Formula  Space group  Theory  Volume [Å^3/atom]  experimental value
Sr3SbBO3  P63/mmc  DFT-r2SCAN  21.1  -
CH4LiN3  P21/c  r²SCAN+rVV10  7.8  volume 8.04 Å³/atom (100 K, diffraction)
magnesium zirconate (MgZrO3)  R-3, No. 148  DFT-r2SCAN  11.6  -
BaGeB2S6  P1, No. 1  DFT-r2SCAN  19.9  -
La2Bi2Ti3O12  Fmm2, No. 42  DFT-r2SCAN  12.8  -
GaGeO3  P-31m, No. 162  DFT-r2SCAN  12.4  -
KGdGeS4  P21, No. 4  r²SCAN+rVV10  25.1  -
lithium calcium germanate (Li2CaGeO4)  I-42m, No. 121  DFT-r2SCAN  10.8  volume 10.89 Å³/atom (diffraction)
gugiaite (Ca2BeSi2O7)  -  DFT-r2SCAN  11.4  volume 11.50 Å³/atom (diffraction)
Ba2InO3F  P4/nmm, No. 129  DFT-r2SCAN  17.4  -
Ca2CuF6  Cmce, No. 64  DFT-r2SCAN  12.8  -
Gd2B3C2  Cmmm, No. 65  DFT-r2SCAN  12.4  -
aluminum monotelluride (AlTe)  P63/mmc, No. 194  r²SCAN+rVV10  31.4  -
yttrium bromide (YBr3)  R-3, No. 148  r²SCAN+rVV10  34.2  -
silver pyrosulfate (Ag2S2O7)  P-1, No. 2  DFT-r2SCAN  13.0  -
BaTm2S4  Pnma, No. 62  r²SCAN+rVV10  24.6  -
AgBS2  I-42d, No. 122  DFT-r2SCAN  16.1  -
Co2FeGa  P4/mmm  DFT-r2SCAN  11.5  Co2FeGa (Fm-3m): volume 11.80 Å³/atom (diffraction)
YRhTeO6  P-31c  DFT-r2SCAN  12.5  -
TlAgHfCl6  P-31c, No. 163  r²SCAN+rVV10  29.2  -
SrBi5O9  P1, No. 1  r²SCAN+rVV10  17.0  -
zirconium trichloride (ZrCl3)  P63/mcm, No. 193  r²SCAN+rVV10  26.2  ZrCl3 (C2/m): volume 40.84 Å³/atom (diffraction)
diyttrium carbide electride  -  r²SCAN+rVV10  22.9  volume 22.71 Å³/atom (diffraction)
BaAu2SnSeS3  P1, No. 1  r²SCAN+rVV10  26.7  -
TaRhP  Pnma, No. 62  DFT-r2SCAN  14.1  -
ZnAl2Se2S2  C2, No. 5  DFT-r2SCAN  22.5  -
LiScP2O7  P21  DFT-r2SCAN  12.6  volume 12.46 Å³/atom (diffraction)
Tl4CdI6  P4/mnc  r²SCAN+rVV10  36.5  volume 37.12 Å³/atom (diffraction)
barium calcium tungstate (Ba2CaWO6)  C2/m, No. 12  DFT-r2SCAN  14.8  Ba2CaWO6 (I4/m): volume 14.76 Å³/atom (diffraction)
AuAlS2  R-3m, No. 166  DFT-r2SCAN  19.4  -
Ag2AlF5  Immm, No. 71  DFT-r2SCAN  12.9  -
Y6MgSi2S14  P3, No. 143  DFT-r2SCAN  20.8  -